Calculated properties

According to PET-OMAD-S+D3(BJ) (machine-learned potential), ScInS3 (Cmc21) has a mean atomic volume of 21.7 Å^3/atom. According to GGA-PBEsol, intermetallic BaIrIn2 (Cmcm) (-1% biaxial strain in the (001) plane) has a mean atomic volume of 24.9 Å^3/atom. Experiment gives unstrained BaIrIn2 (Cmcm) a volume of 25.71 Å³/atom (diffraction).